formula	symmetry	functional	remark	volume per atom [Å³ per atom]	expt.
La4PtNi2Pd	Pmm2	GGA-PBEsol	-	23.2	-
Hf3SnSe8	P2/m	r2SCAN+D3(BJ)	-	25.8	-
spinel ZnAl2Se4	-	vdW-DF	-	23.5	ZnAl2Se4 (I-4): volume = 23.58 Å³/atom (diffraction)
FeSb2F8	C2/m	GGA-PBEsol	-	14.8	-
gahnite (ZnAl2O4)	-	MACE-MPA-0 (machine-learned potential)	-	9.8	volume = 9.46 Å³/atom (diffraction)
Bi2ScAlO6	R3	GGA-PBEsol	-	12.2	-
Ti5V3C2N2	Cm	PET-OMat-S (machine-learned potential)	-	12.1	-
RuCo4Ag3	P1	r²SCAN	doubtful: it relaxed to a cell whose proportions differ from the given one's by over 8%	13.9	-